Computed values

Within MS-B86bl, the V-Cu-Al compound V2CuAl [I4/mmm, no. 139] is found to have a volume of 13.1 Å³/atom.
Within HSE06 hybrid DFT, the strontium mercury oxide SrHgO2 [P6_3/mmc, no. 194] is found to have a volume of 20.4 Å³/atom. As measured, SrHgO2 (P3221) has a volume of 20.14 Å³/atom (diffraction).
Within r2SCAN meta-GGA, Mg2SSe [R-3m, no. 166] is found to have a volume of 18.9 Å³/atom.
Within r2SCAN meta-GGA, TiNb5 [C2/m] is found to have a volume of 17.9 Å³/atom.